Relaxed structures from a DFT study of Re on Ta's site in LiTaO3 (R3c)

They can include metastable forms and reference structures, such as a clean host or a free molecule. Learned potentials proposed many of the starting structures, and made any amorphous part.

A periodic cell (Li38O114ReTa37, charge +1, atomic moments summing to 1 μB), relaxed in r2SCAN with forces of up to 0.15 eV/Å left:
190
Lattice="7.706 10.3812 4.6005 12.8434 -1.483 -4.6005 -5.1374 11.8642 -4.6005" pbc="T T T"
O 8.314 8.944 -7.487
O 6.206 10.571 -7.475
O 8.622 11.654 -7.497
Li 5.134 8.887 -6.874
Li 10.276 8.876 -6.917
Li 7.717 13.368 -6.863
Ta 10.276 5.931 -6.184
Ta 2.568 10.377 -6.179
Re 7.703 10.394 -6.228
Ta 10.279 14.833 -6.179
O 9.226 10.209 -5.272
O 12.199 3.018 -5.221
O 9.272 4.617 -5.215
O 6.791 5.723 -5.22
O 11.918 5.735 -5.216
O 4.514 7.472 -5.227
O 9.628 7.493 -5.247
O 1.573 9.057 -5.219
O 6.725 9.109 -5.241
O 11.801 9.078 -5.229
O -0.917 10.175 -5.221
O 4.225 10.171 -5.228
O 1.928 11.911 -5.221
O 7.057 11.867 -5.226
O 12.195 11.92 -5.221
O 4.13 13.503 -5.217
O 9.265 13.505 -5.23
O 6.782 14.608 -5.225
O 11.924 14.624 -5.217
O 9.633 16.362 -5.22
O 11.844 17.953 -5.215
Li 10.277 2.979 -4.565
Li 2.576 7.41 -4.567
Li 7.714 7.413 -4.58
Li 12.848 7.421 -4.573
Li 0.002 11.861 -4.566
Li 7.706 16.306 -4.565
Li 12.843 16.309 -4.562
Li 5.122 11.857 -4.547
Li 10.29 11.916 -4.537
Ta 10.264 0.036 -3.906
Ta 7.706 4.447 -3.876
Ta 12.84 4.451 -3.878
Ta 10.301 8.841 -3.852
Ta 0.005 8.897 -3.881
Ta 5.124 8.905 -3.872
Ta 2.564 13.345 -3.878
Ta -2.561 13.355 -3.888
Ta 7.702 13.353 -3.879
Ta 12.846 13.353 -3.879
Ta 10.282 17.783 -3.869
Ta 15.402 17.78 -3.886
O 8.615 8.699 -2.952
O 10.899 10.427 -2.955
O 8.648 -0.216 -2.916
O 5.777 1.529 -2.924
O 10.931 1.528 -2.913
O 3.569 3.124 -2.919
O 8.712 3.12 -2.921
O 13.848 3.133 -2.919
O 6.059 4.241 -2.918
O 11.195 4.237 -2.918
O 3.212 5.981 -2.925
O 8.354 5.98 -2.924
O 13.485 5.982 -2.916
O 1.005 7.578 -2.918
O 6.149 7.583 -2.94
O 11.265 7.551 -2.907
O -1.647 8.688 -2.93
O 3.49 8.702 -2.92
O 13.754 8.685 -2.925
O 0.634 10.431 -2.917
O 5.777 10.433 -2.918
O 16.056 10.427 -2.914
O -1.587 12.024 -2.909
O 3.566 12.026 -2.917
O 8.713 12.013 -2.948
O 13.847 12.023 -2.915
O 0.911 13.14 -2.921
O 6.054 13.135 -2.928
O 11.197 13.138 -2.926
O 16.335 13.138 -2.916
O -1.927 14.882 -2.919
O 3.21 14.879 -2.921
O 8.35 14.866 -2.922
O 13.493 14.879 -2.918
O 1.005 16.478 -2.921
O 6.142 16.473 -2.922
O 11.28 16.465 -2.913
O 16.414 16.476 -2.918
O 3.492 17.592 -2.918
O 8.631 17.585 -2.919
O 13.755 17.592 -2.922
O 10.924 19.322 -2.919
Li 7.703 1.476 -2.264
Li 0.001 5.933 -2.265
Li 5.138 5.937 -2.271
Li 15.415 5.929 -2.263
Li 2.561 10.384 -2.258
Li 7.701 10.383 -2.278
Li 12.833 10.374 -2.274
Li -0.001 14.835 -2.265
Li 5.137 14.828 -2.266
Li 10.275 14.823 -2.262
Li 15.416 14.828 -2.261
Li 7.708 19.276 -2.265
Li 10.269 5.911 -2.248
Ta 0 2.971 -1.584
Ta 5.138 2.969 -1.581
Ta 10.265 2.964 -1.574
Ta 2.568 7.411 -1.576
Ta 7.706 7.418 -1.583
Ta 12.871 7.405 -1.558
Ta 17.982 7.405 -1.579
Ta -0.003 11.873 -1.582
Ta 5.137 11.865 -1.575
Ta 10.271 11.859 -1.582
Ta 15.398 11.863 -1.587
Ta 2.571 16.308 -1.581
Ta 7.704 16.313 -1.575
Ta 12.848 16.307 -1.575
Ta 5.142 20.761 -1.58
O 1.926 0.051 -0.623
O 4.132 1.644 -0.612
O 1.64 2.76 -0.612
O 6.782 2.758 -0.621
O 4.495 4.498 -0.621
O 9.632 4.495 -0.618
O 1.565 6.096 -0.618
O 6.704 6.098 -0.628
O 11.847 6.091 -0.615
O 4.217 7.211 -0.622
O 9.355 7.208 -0.627
O 14.503 7.213 -0.612
O 1.928 8.946 -0.619
O 7.065 8.948 -0.627
O 12.202 8.941 -0.625
O 17.36 8.938 -0.601
O 4.131 10.548 -0.615
O 9.272 10.538 -0.626
O 14.417 10.539 -0.616
O 19.557 10.535 -0.613
O 11.923 11.645 -0.636
O 1.633 11.655 -0.612
O 6.785 11.66 -0.621
O 17.065 11.658 -0.612
O 4.494 13.4 -0.62
O 9.632 13.388 -0.628
O 14.774 13.392 -0.619
O 1.567 14.99 -0.619
O 6.704 14.99 -0.617
O 11.843 14.99 -0.616
O 4.215 16.108 -0.617
O 9.354 16.102 -0.622
O 1.924 17.843 -0.618
O 7.065 17.843 -0.621
O 4.136 19.452 -0.606
O 1.652 20.559 -0.614
Li 2.568 4.452 0.036
Li 7.704 4.45 0.034
Li 5.138 8.9 0.034
Li 10.276 8.896 0.035
Li 15.426 8.896 0.043
Li 2.57 13.344 0.035
Li 7.707 13.345 0.034
Li 12.842 13.34 0.033
Li 5.139 17.798 0.034
Ta 5.137 5.933 0.719
Ta 10.275 5.933 0.725
Ta 2.567 10.378 0.724
Ta 7.705 10.379 0.72
Ta 12.842 10.378 0.721
Ta 5.137 14.829 0.721
Ta 10.274 14.829 0.721
O 3.493 5.727 1.68
O 5.784 7.464 1.681
O 10.919 7.462 1.681
O 3.568 9.064 1.691
O 8.711 9.06 1.681
O 13.852 9.059 1.679
O 6.06 10.17 1.68
O 11.198 10.174 1.678
O 8.347 11.912 1.678
O 6.138 13.508 1.686
O 8.628 14.622 1.681
O 5.779 16.364 1.685
Li 7.709 7.416 2.334
Li 5.14 11.857 2.328
Li 10.271 11.861 2.331
Li 7.718 10.378 4.57

A periodic cell (Li16O48ReTa15, charge +2), relaxed in HSE06 with forces of up to 0.27 eV/Å left:
80
Lattice="5.1374 -8.8982 0 -5.1374 -8.8982 0 -5.1374 -2.9661 -9.201" pbc="T T T"
Li -7.681 -16.272 -9.159
Li -2.614 -16.322 -9.16
Li -5.107 -11.902 -9.159
Ta -5.137 -14.831 -8.49
Ta -7.696 -10.396 -8.486
Ta -2.567 -10.368 -8.487
Ta -5.158 -5.944 -8.492
O -4.215 -19.562 -7.462
O -4.114 -16.12 -7.517
O -6.766 -15.068 -7.524
O -1.626 -15.028 -7.496
O -4.526 -13.295 -7.524
O -6.717 -11.69 -7.493
O -1.495 -11.665 -7.458
O -4.182 -10.613 -7.511
O -7.096 -8.861 -7.514
O -1.927 -8.867 -7.498
O -4.127 -7.21 -7.506
O -4.559 -4.354 -7.462
Li -5.114 -17.747 -6.912
Li -7.674 -13.393 -6.916
Li -2.626 -13.358 -6.914
Li -5.136 -8.902 -6.848
Ta -2.557 -16.32 -6.184
Ta -5.139 -11.86 -6.181
Re 0.002 -11.872 -6.217
Ta -2.571 -7.426 -6.183
O -0.918 -13.079 -5.287
O -0.584 -10.455 -5.299
O -3.621 -3.157 -5.29
O -3.601 -17.617 -5.225
O -3.159 -14.762 -5.216
O -6.169 -13.157 -5.207
O -3.491 -12.107 -5.222
O -5.754 -10.333 -5.222
O -3.576 -8.717 -5.217
O -0.926 -7.667 -5.212
O -6.071 -7.637 -5.215
O -3.172 -5.861 -5.231
Li -5.132 -14.831 -4.669
Li -2.538 -19.227 -4.542
Li -2.627 -10.387 -4.54
Li -5.098 -5.984 -4.544
Ta -5.137 -8.899 -3.874
Ta -2.648 -13.355 -3.84
Ta 0.034 -8.828 -3.839
Ta -2.525 -4.518 -3.839
O -1.936 -11.817 -2.952
O -1.618 -9.132 -2.952
O -1.961 -2.923 -2.954
O -1.636 -18.021 -2.921
O -1.556 -14.632 -2.942
O -4.228 -13.551 -2.874
O 0.934 -13.564 -2.949
O -4.121 -10.202 -2.917
O 1.008 -10.203 -2.944
O -4.511 -7.362 -2.923
O 0.655 -7.355 -2.877
O -1.561 -5.783 -2.869
Li -2.512 -16.326 -2.29
Li 0.001 -11.865 -2.293
Li -5.157 -11.813 -2.297
Li -2.604 -7.461 -2.29
Ta 0.001 -14.822 -1.583
Ta -2.555 -10.392 -1.584
Ta 2.56 -10.392 -1.583
Ta 0.002 -5.939 -1.513
O -1.01 -16.132 -0.621
O -0.626 -13.296 -0.63
O -3.575 -11.665 -0.593
O 1.564 -11.694 -0.625
O -0.925 -10.597 -0.626
O 1.967 -8.859 -0.6
O -3.179 -8.847 -0.629
O -0.989 -7.249 -0.571
O -3.518 -6.163 -0.593
O 1.64 -6.131 -0.57
O -0.641 -4.408 -0.578
O -0.932 -1.707 -0.621
Li -5.133 -8.898 -0.1

A periodic cell (Li16O48ReTa15, charge +1, net moment 1 μB), relaxed in HSE06 with forces of up to 0.15 eV/Å left:
80
Lattice="5.1374 -8.8982 0 -5.1374 -8.8982 0 -5.1374 -2.9661 -9.201" pbc="T T T"
Li -7.689 -16.282 -9.174
Li -2.576 -16.32 -9.162
Li -5.118 -11.885 -9.171
Ta -5.132 -14.838 -8.482
Ta -7.705 -10.385 -8.481
Ta -2.564 -10.362 -8.494
Ta -5.145 -5.945 -8.483
O -4.203 -19.517 -7.476
O -4.126 -16.136 -7.513
O -6.77 -15.063 -7.526
O -1.642 -15.05 -7.522
O -4.514 -13.306 -7.515
O -6.71 -11.689 -7.503
O -1.48 -11.66 -7.455
O -4.174 -10.618 -7.513
O -7.079 -8.856 -7.515
O -1.929 -8.864 -7.505
O -4.124 -7.237 -7.514
O -4.556 -4.405 -7.472
Li -5.121 -17.777 -6.874
Li -7.701 -13.378 -6.933
Li -2.577 -13.365 -6.885
Li -5.134 -8.905 -6.863
Ta -2.556 -16.322 -6.181
Ta -5.141 -11.866 -6.181
Re 0.002 -11.856 -6.217
Ta -2.57 -7.423 -6.183
O -3.638 -3.164 -5.273
O -3.581 -17.616 -5.216
O -3.17 -14.774 -5.223
O -6.18 -13.16 -5.215
O -0.987 -13.104 -5.231
O -3.513 -12.095 -5.207
O -0.623 -10.389 -5.227
O -5.757 -10.332 -5.226
O -3.572 -8.72 -5.216
O -6.064 -7.632 -5.215
O -0.934 -7.642 -5.213
O -3.187 -5.863 -5.235
Li -5.111 -14.833 -4.635
Li -2.581 -10.395 -4.554
Li -5.129 -5.931 -4.591
Li -2.543 -19.228 -4.542
Ta -2.583 -13.349 -3.872
Ta -5.129 -8.899 -3.875
Ta 0 -8.896 -3.88
Ta -2.536 -4.517 -3.847
O -1.959 -2.927 -2.957
O -1.631 -18.023 -2.921
O -1.552 -14.651 -2.928
O -4.207 -13.577 -2.903
O 0.932 -13.565 -2.941
O -1.948 -11.824 -2.908
O -4.126 -10.206 -2.913
O 1.014 -10.209 -2.931
O -1.634 -9.127 -2.925
O -4.501 -7.37 -2.918
O 0.628 -7.383 -2.9
O -1.571 -5.781 -2.883
Li -2.546 -16.33 -2.312
Li -5.137 -11.853 -2.301
Li -0.001 -11.867 -2.295
Li -2.584 -7.458 -2.267
Ta 0.003 -14.832 -1.583
Ta -2.557 -10.389 -1.576
Ta 2.568 -10.395 -1.583
Ta 0.017 -5.949 -1.556
O -0.995 -16.145 -0.61
O -0.623 -13.304 -0.627
O -3.575 -11.673 -0.593
O 1.566 -11.697 -0.623
O -0.926 -10.598 -0.614
O 1.971 -8.867 -0.596
O -3.189 -8.848 -0.62
O -0.992 -7.246 -0.589
O -3.507 -6.154 -0.603
O 1.654 -6.151 -0.588
O -0.624 -4.42 -0.608
O -0.93 -1.712 -0.622
Li -5.118 -8.91 -0.052

A periodic cell (Li16O48ReTa15, net moment 2 μB), relaxed in HSE06 with forces of up to 0.16 eV/Å left:
80
Lattice="5.1374 -8.8982 0 -5.1374 -8.8982 0 -5.1374 -2.9661 -9.201" pbc="T T T"
Li -5.126 -11.868 -9.183
Li -7.697 -7.418 -9.176
Li -2.562 -7.41 -9.179
Li -5.13 -2.979 -9.197
Ta -5.136 -14.835 -8.479
Ta -7.7 -10.385 -8.489
Ta -2.564 -10.372 -8.483
Ta -5.135 -5.944 -8.485
O -4.202 -19.536 -7.485
O -4.134 -16.138 -7.51
O -1.638 -15.051 -7.524
O -6.771 -15.047 -7.521
O -4.506 -13.302 -7.518
O -6.7 -11.686 -7.512
O -1.524 -11.658 -7.478
O -4.191 -10.603 -7.517
O -7.083 -8.858 -7.517
O -1.929 -8.848 -7.522
O -4.127 -7.252 -7.517
O -4.515 -4.434 -7.497
Li -2.549 -13.348 -6.892
Li -5.139 -8.903 -6.872
Li 0.001 -8.915 -6.858
Li -2.574 -4.456 -6.886
Ta -2.564 -16.317 -6.182
Ta -5.135 -11.865 -6.181
Re 0.018 -11.878 -6.235
Ta -2.57 -7.42 -6.182
O -3.568 -17.609 -5.21
O -3.175 -14.768 -5.228
O -6.155 -13.162 -5.221
O -0.988 -13.109 -5.217
O -3.505 -12.077 -5.211
O -5.763 -10.331 -5.225
O -0.611 -10.349 -5.168
O -3.572 -8.724 -5.215
O -6.066 -7.627 -5.217
O -0.937 -7.631 -5.216
O -3.193 -5.881 -5.226
O -3.55 -3.159 -5.216
Li -2.556 -10.388 -4.576
Li 2.561 -10.364 -4.572
Li -5.13 -5.917 -4.607
Li 0.013 -5.937 -4.58
Ta -2.564 -13.338 -3.885
Ta -5.136 -8.899 -3.879
Ta -0.022 -8.94 -3.902
Ta -2.575 -4.449 -3.885
O -1.631 -18.011 -2.916
O -1.559 -14.651 -2.923
O -4.2 -13.565 -2.918
O 0.927 -13.56 -2.928
O -1.946 -11.819 -2.904
O -4.133 -10.204 -2.913
O 1.015 -10.194 -2.893
O -1.647 -9.111 -2.905
O -4.505 -7.367 -2.919
O 0.616 -7.373 -2.919
O -1.574 -5.745 -2.913
O -1.94 -2.917 -2.929
Li 0 -11.86 -2.286
Li -2.571 -7.416 -2.283
Li 2.558 -7.423 -2.303
Li 0.004 -2.969 -2.29
Ta -0.002 -14.833 -1.584
Ta -2.564 -10.381 -1.578
Ta 2.571 -10.39 -1.579
Ta 0.01 -5.949 -1.597
O -0.993 -16.141 -0.609
O -0.624 -13.301 -0.625
O -3.57 -11.685 -0.607
O 1.567 -11.692 -0.613
O -0.932 -10.594 -0.61
O -3.203 -8.85 -0.614
O 1.964 -8.857 -0.6
O -1.009 -7.241 -0.606
O 1.641 -6.155 -0.609
O -3.509 -6.15 -0.604
O -0.621 -4.416 -0.622
O -0.928 -1.706 -0.616

A periodic cell (Li16O48ReTa15, charge -1, net moment 3 μB), relaxed in HSE06:
80
Lattice="5.1374 -8.8982 0 -5.1374 -8.8982 0 -5.1374 -2.9661 -9.201" pbc="T T T"
Li -5.136 -11.851 -9.189
Li 0.005 -11.863 -9.168
Li -7.684 -7.418 -9.183
Li -2.573 -7.425 -9.186
Ta -5.138 -14.833 -8.475
Ta -7.697 -10.38 -8.488
Ta -2.577 -10.379 -8.484
Ta -5.136 -5.942 -8.487
O -4.172 -19.492 -7.506
O -4.138 -16.142 -7.511
O -1.641 -15.05 -7.522
O -6.773 -15.038 -7.516
O -4.497 -13.304 -7.518
O -6.694 -11.691 -7.518
O -1.584 -11.666 -7.501
O -4.214 -10.592 -7.519
O -7.066 -8.845 -7.521
O -1.933 -8.846 -7.526
O -4.128 -7.254 -7.516
O -4.516 -4.438 -7.503
Li -2.537 -13.344 -6.867
Li -5.138 -8.9 -6.882
Li -0.004 -8.925 -6.864
Li -2.589 -4.432 -6.858
Re 0.003 -11.865 -6.264
Ta -2.565 -16.318 -6.182
Ta -5.133 -11.868 -6.179
Ta -2.569 -7.419 -6.18
O -3.56 -17.618 -5.211
O -3.203 -14.79 -5.223
O -6.132 -13.176 -5.219
O -1.023 -13.171 -5.175
O -3.511 -12.069 -5.207
O -5.767 -10.332 -5.221
O -0.617 -10.323 -5.176
O -3.57 -8.729 -5.214
O -6.065 -7.625 -5.213
O -0.933 -7.624 -5.218
O -3.195 -5.899 -5.218
O -3.487 -3.197 -5.177
Li 0.011 -14.805 -4.596
Li -2.547 -10.398 -4.588
Li 2.551 -10.388 -4.591
Li 0.005 -5.933 -4.554
Ta -2.514 -13.349 -3.914
Ta -5.138 -8.9 -3.878
Ta -0.025 -8.946 -3.913
Ta -2.597 -4.404 -3.911
O -1.632 -18.006 -2.914
O -1.562 -14.669 -2.898
O -4.191 -13.567 -2.925
O 0.935 -13.571 -2.902
O -1.948 -11.816 -2.9
O -4.138 -10.205 -2.909
O 1.015 -10.2 -2.896
O -1.647 -9.108 -2.902
O -4.5 -7.374 -2.915
O 0.624 -7.379 -2.927
O -1.564 -5.744 -2.925
O -1.921 -2.913 -2.905
Li 0 -11.868 -2.302
Li -2.553 -7.395 -2.287
Li 2.543 -7.417 -2.289
Li 0.015 -2.987 -2.29
Ta -0.001 -14.836 -1.578
Ta -2.564 -10.38 -1.581
Ta 2.573 -10.389 -1.579
Ta 0.003 -5.933 -1.634
O -0.996 -16.143 -0.609
O -0.626 -13.301 -0.616
O -3.569 -11.686 -0.606
O 1.569 -11.69 -0.609
O -0.931 -10.593 -0.608
O -3.202 -8.854 -0.614
O 1.948 -8.855 -0.613
O -1.007 -7.236 -0.623
O 1.633 -6.154 -0.62
O -3.503 -6.145 -0.607
O -0.622 -4.405 -0.625
O -0.929 -1.693 -0.608

A periodic cell (Li16O48ReTa15, charge -2, net moment 2 μB), relaxed in HSE06:
80
Lattice="5.1374 -8.8982 0 -5.1374 -8.8982 0 -5.1374 -2.9661 -9.201" pbc="T T T"
Li -7.675 -7.417 -9.175
Li -2.577 -7.426 -9.194
Li 0.02 -11.864 -9.125
Ta -5.138 -14.831 -8.475
Ta -7.698 -10.381 -8.503
Ta -2.578 -10.376 -8.487
Ta -5.116 -5.949 -8.504
O -4.153 -19.492 -7.544
O -4.149 -16.149 -7.512
O -1.656 -15.051 -7.52
O -6.775 -15.029 -7.517
O -4.489 -13.308 -7.516
O -6.689 -11.697 -7.519
O -1.589 -11.656 -7.51
O -4.216 -10.589 -7.518
O -7.062 -8.84 -7.509
O -1.921 -8.848 -7.522
O -4.116 -7.276 -7.524
O -4.556 -4.492 -7.478
Li -2.5 -13.342 -6.858
Li 0.009 -8.964 -6.851
Li -5.141 -8.899 -6.896
Li -2.62 -4.415 -6.861
Re 0.008 -11.858 -6.281
Ta -2.551 -16.313 -6.204
Ta -5.136 -11.869 -6.183
Ta -2.571 -7.419 -6.183
O -3.555 -17.61 -5.208
O -3.218 -14.796 -5.222
O -6.125 -13.18 -5.218
O -3.519 -12.065 -5.205
O -5.771 -10.33 -5.222
O -0.618 -10.292 -5.153
O -3.564 -8.733 -5.211
O -6.057 -7.616 -5.212
O -0.935 -7.606 -5.218
O -3.202 -5.904 -5.219
O -3.469 -3.208 -5.184
O -1.045 -13.142 -5.115
Li 0.004 -14.786 -4.601
Li -2.537 -10.403 -4.571
Li 2.534 -10.384 -4.607
Li 0.006 -5.929 -4.535
Ta -2.504 -13.373 -3.933
Ta -0.028 -8.954 -3.938
Ta -5.139 -8.897 -3.88
Ta -2.597 -4.396 -3.918
O -1.631 -17.999 -2.914
O -1.563 -14.686 -2.888
O -4.214 -13.559 -2.917
O 0.932 -13.567 -2.905
O -1.971 -11.823 -2.876
O -4.147 -10.203 -2.909
O 1.024 -10.204 -2.9
O -1.657 -9.105 -2.894
O -4.494 -7.376 -2.915
O 0.621 -7.372 -2.914
O -1.572 -5.75 -2.932
O -1.916 -2.913 -2.901
Li -0.01 -11.864 -2.316
Li -2.538 -7.395 -2.276
Li 2.528 -7.415 -2.279
Li 0.019 -2.992 -2.282
Ta 0.01 -5.928 -1.652
Ta -0.001 -14.836 -1.582
Ta -2.549 -10.379 -1.602
Ta 2.57 -10.39 -1.583
O -0.987 -16.145 -0.606
O -0.626 -13.303 -0.615
O -3.567 -11.679 -0.597
O 1.57 -11.691 -0.607
O -0.922 -10.594 -0.608
O -3.202 -8.858 -0.616
O 1.946 -8.855 -0.615
O -0.999 -7.239 -0.63
O -3.496 -6.134 -0.619
O 1.642 -6.148 -0.623
O -0.642 -4.42 -0.62
O -0.931 -1.693 -0.612
Li -0.006 -8.873 0.001

A periodic cell (Li16O48ReTa15, charge -4), relaxed in HSE06 with forces of up to 0.16 eV/Å left:
80
Lattice="5.1374 -8.8982 0 -5.1374 -8.8982 0 -5.1374 -2.9661 -9.201" pbc="T T T"
Li -7.662 -7.412 -9.19
Li -2.588 -7.434 -9.199
Li 0 -11.874 -9.074
Ta -5.139 -14.832 -8.477
Ta -7.705 -10.373 -8.521
Ta -2.584 -10.384 -8.501
Ta -5.115 -5.942 -8.529
O -4.082 -19.538 -7.494
O -4.166 -16.16 -7.509
O -6.781 -15.008 -7.507
O -1.675 -15.044 -7.518
O -4.473 -13.316 -7.506
O -6.69 -11.716 -7.509
O -1.605 -11.583 -7.507
O -4.238 -10.59 -7.5
O -7.06 -8.832 -7.504
O -1.91 -8.836 -7.515
O -4.112 -7.296 -7.516
O -4.634 -4.492 -7.483
Li -2.454 -13.289 -6.863
Li -5.139 -8.89 -6.935
Li 0.01 -9.019 -6.847
Li -2.696 -4.369 -6.834
Re -0.001 -11.869 -6.293
Ta -2.542 -16.303 -6.219
Ta -5.148 -11.855 -6.209
Ta -2.582 -7.421 -6.205
O -3.542 -17.6 -5.206
O -3.232 -14.804 -5.217
O -6.114 -13.195 -5.215
O -3.539 -12.055 -5.19
O -5.797 -10.332 -5.209
O -3.56 -8.75 -5.208
O -6.048 -7.604 -5.208
O -0.93 -7.602 -5.232
O -3.213 -5.924 -5.209
O -1.082 -13.128 -5.128
O -0.533 -10.322 -5.118
O -3.474 -3.266 -5.124
Li 0.013 -14.736 -4.615
Li -2.495 -10.424 -4.606
Li 2.487 -10.399 -4.632
Li -0.003 -5.923 -4.509
Ta -2.512 -13.372 -3.958
Ta -0.041 -8.93 -3.963
Ta -5.138 -8.899 -3.889
Ta -2.567 -4.381 -3.94
O -1.624 -17.985 -2.903
O -1.555 -14.697 -2.885
O 0.933 -13.571 -2.886
O -4.245 -13.548 -2.922
O -1.968 -11.826 -2.876
O -4.156 -10.207 -2.907
O 1.034 -10.202 -2.887
O -1.667 -9.102 -2.899
O -4.484 -7.387 -2.909
O 0.658 -7.377 -2.891
O -1.56 -5.812 -2.933
O -1.893 -2.915 -2.872
Li 0.005 -11.862 -2.374
Li -2.526 -7.387 -2.272
Li 2.526 -7.392 -2.264
Li 0.015 -2.997 -2.27
Ta 0.008 -5.93 -1.669
Ta -0.004 -14.826 -1.602
Ta -2.541 -10.376 -1.618
Ta 2.559 -10.392 -1.605
O -0.969 -16.146 -0.608
O -0.636 -13.305 -0.599
O -3.552 -11.671 -0.586
O 1.565 -11.695 -0.596
O -0.916 -10.594 -0.606
O -3.208 -8.864 -0.61
O 1.942 -8.862 -0.604
O -0.972 -7.259 -0.621
O -3.49 -6.126 -0.627
O 1.654 -6.12 -0.644
O -0.657 -4.434 -0.622
O -0.933 -1.687 -0.623
Li -0.003 -8.864 -0.011

A periodic cell (Li16O48ReTa15, charge -4), relaxed in HSE06:
80
Lattice="5.1374 -8.8982 0 -5.1374 -8.8982 0 -5.1374 -2.9661 -9.201" pbc="T T T"
Li -7.665 -7.399 -9.195
Li -2.578 -7.444 -9.185
Li -0.006 -11.873 -9.089
Ta -5.125 -14.856 -8.517
Ta -7.704 -10.393 -8.516
Ta -2.569 -10.402 -8.518
Ta -5.11 -5.943 -8.527
O -4.167 -19.493 -7.528
O -4.143 -16.163 -7.512
O -6.791 -15.025 -7.508
O -1.657 -15.048 -7.523
O -4.525 -13.327 -7.474
O -6.706 -11.706 -7.51
O -1.625 -11.653 -7.5
O -4.245 -10.58 -7.516
O -7.071 -8.86 -7.489
O -1.941 -8.861 -7.48
O -4.128 -7.289 -7.513
O -4.569 -4.478 -7.51
Li -2.486 -13.331 -6.875
Li -5.134 -8.9 -6.92
Li -0.013 -8.988 -6.845
Li -2.66 -4.388 -6.835
Re 0.008 -11.869 -6.29
Ta -2.546 -16.309 -6.221
Ta -5.111 -11.865 -6.221
Ta -2.554 -7.402 -6.228
O -3.551 -17.602 -5.195
O -3.218 -14.797 -5.214
O -6.1 -13.166 -5.17
O -3.497 -12.054 -5.211
O -5.785 -10.338 -5.201
O -3.557 -8.712 -5.179
O -6.056 -7.612 -5.212
O -0.918 -7.593 -5.219
O -3.216 -5.9 -5.207
O -3.431 -3.203 -5.167
O -1.03 -13.161 -5.145
O -0.579 -10.31 -5.122
Li -2.513 -10.406 -4.615
Li 2.512 -10.381 -4.62
Li -5.109 -5.875 -4.61
Li 0.004 -5.916 -4.524
Ta -0.034 -8.93 -3.955
Ta -2.578 -4.4 -3.96
Ta -2.511 -13.371 -3.948
Ta -5.125 -8.923 -3.921
O -1.637 -17.994 -2.904
O -1.569 -14.681 -2.891
O 0.92 -13.567 -2.901
O -4.217 -13.546 -2.922
O -1.963 -11.83 -2.881
O -4.141 -10.219 -2.909
O 1.019 -10.197 -2.888
O -1.656 -9.09 -2.893
O -4.524 -7.398 -2.873
O 0.648 -7.371 -2.889
O -1.557 -5.786 -2.93
O -1.932 -2.94 -2.846
Li 0.01 -11.861 -2.362
Li -2.541 -7.385 -2.291
Li 2.53 -7.404 -2.269
Li 0.002 -2.998 -2.287
Ta 0.005 -5.928 -1.661
Ta 0.025 -14.832 -1.618
Ta -2.545 -10.378 -1.618
Ta 2.585 -10.375 -1.627
O -0.992 -16.124 -0.576
O -0.641 -13.31 -0.596
O -3.557 -11.685 -0.589
O 1.566 -11.667 -0.571
O -0.925 -10.588 -0.607
O -3.209 -8.864 -0.602
O 1.924 -8.854 -0.596
O -0.992 -7.244 -0.611
O -3.479 -6.13 -0.618
O 1.643 -6.126 -0.628
O -0.651 -4.424 -0.623
O -0.92 -1.686 -0.621
Li -0.008 -8.869 -0.006

A periodic cell (Li16O48ReTa15, charge +2), relaxed in DD-RSH-CAM with forces of up to 0.26 eV/Å left:
80
Lattice="5.1374 -8.8982 0 -5.1374 -8.8982 0 -5.1374 -2.9661 -9.201" pbc="T T T"
Li -7.681 -16.271 -9.165
Li -2.616 -16.322 -9.166
Li -5.106 -11.903 -9.164
Ta -5.138 -14.832 -8.487
Ta -7.7 -10.395 -8.481
Ta -2.564 -10.369 -8.483
Ta -5.155 -5.942 -8.488
O -4.207 -19.576 -7.473
O -4.107 -16.105 -7.513
O -6.757 -15.08 -7.519
O -1.618 -15.044 -7.494
O -4.542 -13.297 -7.52
O -6.707 -11.675 -7.493
O -1.485 -11.651 -7.468
O -4.169 -10.632 -7.504
O -7.118 -8.862 -7.508
O -1.945 -8.866 -7.497
O -4.117 -7.189 -7.5
O -4.578 -4.352 -7.471
Li -5.115 -17.745 -6.921
Li -7.672 -13.393 -6.925
Li -2.628 -13.361 -6.922
Li -5.136 -8.902 -6.855
Ta -2.557 -16.32 -6.181
Ta -5.142 -11.86 -6.179
Re 0.003 -11.87 -6.209
Ta -2.569 -7.429 -6.183
O -0.924 -13.066 -5.299
O -0.569 -10.458 -5.313
O -3.63 -3.169 -5.304
O -3.609 -17.596 -5.218
O -3.142 -14.763 -5.212
O -6.177 -13.143 -5.203
O -3.504 -12.125 -5.215
O -5.735 -10.333 -5.219
O -3.585 -8.699 -5.213
O -6.08 -7.653 -5.212
O -0.935 -7.68 -5.207
O -3.15 -5.865 -5.223
Li -5.132 -14.832 -4.686
Li -2.535 -19.218 -4.544
Li -2.636 -10.39 -4.544
Li -5.092 -5.992 -4.546
Ta -5.138 -8.9 -3.874
Ta -2.653 -13.358 -3.835
Ta 0.035 -8.824 -3.838
Ta -2.52 -4.519 -3.836
O -1.956 -11.82 -2.95
O -1.979 -2.925 -2.952
O -1.626 -18.035 -2.917
O -1.547 -14.616 -2.941
O -4.219 -13.566 -2.867
O 0.946 -13.58 -2.947
O -4.113 -10.186 -2.913
O 1.016 -10.185 -2.942
O -1.608 -9.147 -2.949
O -4.528 -7.364 -2.92
O 0.637 -7.357 -2.87
O -1.553 -5.767 -2.863
Li -2.509 -16.327 -2.297
Li 0.001 -11.866 -2.304
Li -5.157 -11.809 -2.304
Li -2.607 -7.464 -2.297
Ta 0.001 -14.819 -1.583
Ta -2.554 -10.394 -1.584
Ta 2.559 -10.393 -1.585
Ta 0.003 -5.937 -1.501
O -1.02 -16.117 -0.623
O -0.608 -13.297 -0.626
O 1.556 -11.677 -0.621
O -3.582 -11.648 -0.59
O -0.935 -10.612 -0.621
O 1.984 -8.862 -0.597
O -3.161 -8.846 -0.63
O -0.998 -7.231 -0.566
O -3.528 -6.176 -0.591
O 1.63 -6.148 -0.566
O -0.622 -4.408 -0.572
O -0.94 -1.724 -0.622
Li -5.133 -8.899 -0.117
